ordered Cd0.625Mg0.375S0.875Se0.125 (R3m, No. 160); PET-MAD-S 1.6 (machine-learned potential); shear modulus (Hill average): 16.41 GPa; Young's modulus (Hill average): 44.99 GPa; elastic constant C11: 84.85 GPa; elastic constant C12: 46.57 GPa; elastic constant C13: 41.65 GPa; elastic constant C33: 93.81 GPa
GaCuLi6 (P-6m2, No. 187); WC; density of states within about 0.2 eV of the Fermi level: 0.375 states/eV per atom
Cr2YRbO6 (P4/mmm, No. 123), -2.4% strain applied along the [100] axis; DFT-PBE; density of states at the Fermi level: 0.409 states/eV per atom; spin polarisation near the Fermi level: 100 %; largest spin moment on one atom: 1.606 μB; energy relative to the unstrained cell: 4.194 meV/atom; uniaxial stress, positive in tension: -4.799 GPa
Si5Ge7 (P3, No. 143); GFN1-xTB (tight binding); elastic constant C44: 29.36 GPa
ZrHf2S6 (C2/m, No. 12), +1% (001) biaxial strain, out-of-plane dimension fixed; PBE+D3(BJ); mean distance to the nearest neighbour: 2.545 Å; shortest distance from Hf to its first shell of neighbours: 2.542 Å; longest distance from Hf to its first shell of neighbours: 2.546 Å
Ag4LiSb2 (R-3m, No. 166); PET-MAD-S 1.6 (machine-learned potential); elastic constant C44: 4.12 GPa; Poisson's ratio (Hill average): 0.414; longitudinal speed of sound in a polycrystal: 2.664 km/s; transverse speed of sound in a polycrystal: 1.022 km/s; elastic Debye temperature: 126.4 K
O3-sodium cobalt oxide, uniaxially strained by +3% along [1-100], zero transverse strain; DFT-HSE06; calculated band gap: 3.87 eV
Co5Ru (P2/m, No. 10), -0.5% strain applied along the [010] axis; DFT-PBE; lattice constant a: 4.405 Å; lattice constant b: 2.516 Å; lattice constant c: 6.197 Å; density: 9.566 g/cm³; mean distance to the nearest neighbour: 2.484 Å; shortest distance from Co to its first shell of neighbours: 2.463 Å
NbV2RuO8 (Cm, No. 8), +1.5% strain applied along the [001] axis; DFT-PBEsol; net moment: 0.08 μB per atom
RhTi2 (I4/mcm, No. 140); PET-MAD-S 1.6 (machine-learned potential); volume: 16.2 Å³ per atom
Al5Cu (Amm2, No. 38); EAM (force field) (remark: doubtful: it relaxed to a cell whose proportions differ from the given one's by over 8%); shear modulus (Hill average): 30.57 GPa; Young's modulus (Hill average): 82.50 GPa
LaAg2In (Fm-3m), +3% biaxial strain in the (110) plane, other dimensions held; DFT-PBEsol; calculated band gap: 0.00 eV
Hg2GeSe4 (I-4), +0.5% biaxial strain in the (100) plane; CHGNet 0.3.0+D3(BJ) (machine-learned potential); volume: 26.5 Å³ per atom [experiment: unstrained Hg2GeSe4 (I-4): volume 25.93 Å³/atom (diffraction)]
RhV4Ho2 (Cmcm, No. 63); DFT-PBE (remark: 4f levels left out); calculated gap between filled and empty bands at the mesh's k-points, which can be wider than the band gap (0 if under 0.1 eV): 0.00 eV
ordered CuIn0.5Ga0.5O2 (P2/m, No. 10); DFT-PBEsol; shear modulus (Hill average): 47.19 GPa; Young's modulus (Hill average): 128.0 GPa; Poisson's ratio (Hill average): 0.356; longitudinal speed of sound in a polycrystal: 5.766 km/s; transverse speed of sound in a polycrystal: 2.726 km/s
LaBiAl2O6 (I-42m), +1.5% uniaxial strain along [100], other dimensions held; DFT-r2SCAN; calculated smallest direct gap: 3.061 eV
FeSi-type manganese silicide, +3% (111) biaxial strain, out-of-plane dimension fixed; DFT-PBE; net moment: 0.50 μB per atom [experiment: unstrained MnSi (P213): saturation moment per atom 0.2 μB (magnetization measurement)]
TiInF4 (P-43m, No. 215); DFT (LDA); energy of formation: -2.61 eV per atom
PtCoFe2 (Pmmm, No. 47); EAM (force field) (remark: without LO-TO splitting); top optical phonon: 280 cm⁻¹
V2InC (P63/mmc), +3% uniaxial strain along [1-100]; rSCAN; density of states within about 0.2 eV of the Fermi level: 0.676 states/eV per atom
NiCo2IrSi4 (Pm, No. 6); MACE-MPA-0 (machine-learned potential) (remark: doubtful: it relaxed to a cell whose proportions differ from the given one's by over 8%; without LO-TO splitting); top optical phonon: 409 cm⁻¹
Co3IrRu3 (P3m1, No. 156), -1% strain applied along the [0001] axis; DFT-PBE; mean transverse strain: 0.239 %
NaMo6Se8 (R-3), -1.2% biaxial strain in the (0001) plane; GFN1-xTB (tight binding); volume: 19.9 Å³ per atom [experiment: unstrained NaMo6Se8 (R-3): volume 20.66 Å³/atom (300 K, diffraction)]
R8 Si (R-3); DFT-r2SCAN (remark: doubtful); shear modulus (Hill average): 72.30 GPa; Young's modulus (Hill average): 169.8 GPa; Poisson's ratio (Hill average): 0.175; Vickers hardness (empirical estimate): 10.92 GPa; longitudinal speed of sound in a polycrystal: 8.456 km/s; transverse speed of sound in a polycrystal: 5.309 km/s [experiment: Si (Fd-3m): shear modulus 65 GPa, Poisson's ratio 0.223 (isotropic aggregate from single-crystal data), longitudinal speed of sound 9.05 km/s, transverse speed of sound 5420 m/s (average value); Si (cubic, Fd-3m): Knoop hardness 1150 kgf/mm² (298 K); Si (phase not stated): Young's modulus 164 GPa (polycrystal, indentation modulus, as-grown fluidized-bed granules, nanoindentation)]